Benchmark for RbTbP4O12 (P21/c)

Volume: calculated: r2SCAN meta-GGA 13.43 Å³/atom | experiment: 13.44 Å³/atom (298 K, diffraction)